Simulation summary

ordered Ga0.4Al0.6P (R3m, #160) was studied in GFN1-xTB (tight binding), where its average volume per atom equals 21.8 Å³ per atom.

Within PBEsol, SrCuCl4 (I4/mcm, #140) is found to have an average volume per atom of 24.1 Å³ per atom.

Within rMS-RPBEl, SrTiH4 (R-3m, #166) is found to have an average volume per atom of 11.0 Å³ per atom.

TaV5Nb (P-1, #2) (at 20 GPa) was studied in PBEsol, where its average volume per atom equals 13.1 Å³ per atom.

In2Al5P5Sb2 (R3m, #160) was studied in PBEsol, where its average volume per atom equals 24.2 Å³ per atom.

NaCaPbNbO6 (F-43m, #216) was studied in PBEsol, where its average volume per atom equals 13.5 Å³ per atom.

Ti4Ge3O (Cmmm) was studied in HSE06, where its average volume per atom equals 15.4 Å³ per atom.

HfTiSiGe (P21/m) was studied in optB88-vdW, where its average volume per atom equals 16.9 Å³ per atom.

Cr3C2 (P4/mbm, #127) (+0.5% biaxial strain in the (110) plane) was studied in r2SCAN, where its average volume per atom equals 8.4 Å³ per atom. Experimentally, unstrained Cr3C2 (Pnma) has a volume of 8.98 Å³/atom (diffraction).

Within PBEsol, IrCu5 (R32, #155) is found to have an average volume per atom of 11.9 Å³ per atom.

Within MACE-MPA-0 (machine-learned potential), In3Al2GaN5As (Cm, #8) (-1.5% uniaxial strain along [010]) is found to have an average volume per atom of 14.9 Å³ per atom.

SiSn (P-3m1) (-1% uniaxial strain along [11-20]) was studied in GFN1-xTB (tight binding), where its average volume per atom equals 27.4 Å³ per atom.

HfNi2As2 (I4/mmm, #139) was studied in r2SCAN, where its average volume per atom equals 14.8 Å³ per atom.

Within PBEsol, Ti2VTe4 (P-1) (+1.6% biaxial strain in the (001) plane) is found to have an average volume per atom of 23.0 Å³ per atom.

Al3BP4 (R3m, #160) was studied in PET-MAD-S 1.6 (machine-learned potential), where its average volume per atom equals 18.4 Å³ per atom.

Mg2Au3Ag4 (C2/m, #12) (at 5 GPa) was studied in SevenNet-0 (machine-learned potential), where its average volume per atom equals 17.2 Å³ per atom.

Within LDA+U, Cs2NpCl6 (Fm-3m, #225) is found to have an average volume per atom of 29.5 Å³ per atom.

NaScAs2O7 (C2, #5) was studied in HSE06, where its average volume per atom equals 13.2 Å³ per atom.

Ca5Ir3S12 (P-62m, #189) (-0.8% uniaxial strain along [1-100]) was studied in MACE-MPA-0 (machine-learned potential), where its average volume per atom equals 20.8 Å³ per atom.

Within HISS, TiTa5Ge3 (R3, #146) is found to have an average volume per atom of 17.7 Å³ per atom.

W3Ta2TiAl2 (Pm, #6) was studied in EAM (force field), where its average volume per atom equals 17.5 Å³ per atom.

Ba2TaO4 (I4/mmm, #139) was studied in PBEsol, where its average volume per atom equals 15.7 Å³ per atom.

Within SCAN, K2Li2HfS4 (C2/m, #12) is found to have an average volume per atom of 21.1 Å³ per atom.

Within MACE-MPA-0 (machine-learned potential), BaScIrO6 (P312, #149) is found to have an average volume per atom of 16.3 Å³ per atom.

Within HSE06, Ir2Pd2CoNi3Si4 (Fmm2) is found to have an average volume per atom of 12.2 Å³ per atom.

Within GFN1-xTB (tight binding), Pb5CdSe3Te3 (P3m1) (-4.5% biaxial strain in the (11-20) plane) is found to have an average volume per atom of 26.6 Å³ per atom.

Within PBEsol, CuSbAs2 (I-42d, #122) (+1.5% biaxial strain in the (001) plane) is found to have an average volume per atom of 24.2 Å³ per atom.

CaMnSb2 (P4/nmm, #129) (+1.5% biaxial strain in the (001) plane) was studied in PBEsol, where its average volume per atom equals 24.4 Å³ per atom.

Within OFR2, L12 Fe3Ga (Pm-3m, #221) (+2% uniaxial strain along [110]) is found to have an average volume per atom of 11.8 Å³ per atom. Experimentally, unstrained Fe3Ga (Pm-3m) has a volume of 12.67 Å³/atom (diffraction).

Within r2SCAN+rVV10, NbWSe5 (P21/m, #11) is found to have an average volume per atom of 22.0 Å³ per atom.

Within SevenNet-0 (machine-learned potential), Rb3NiO2 (P42/mnm) is found to have an average volume per atom of 25.2 Å³ per atom.

FePd5Sb (P4/mmm, #123) (-1.5% uniaxial strain along [110]) was studied in PBEsol, where its average volume per atom equals 15.9 Å³ per atom.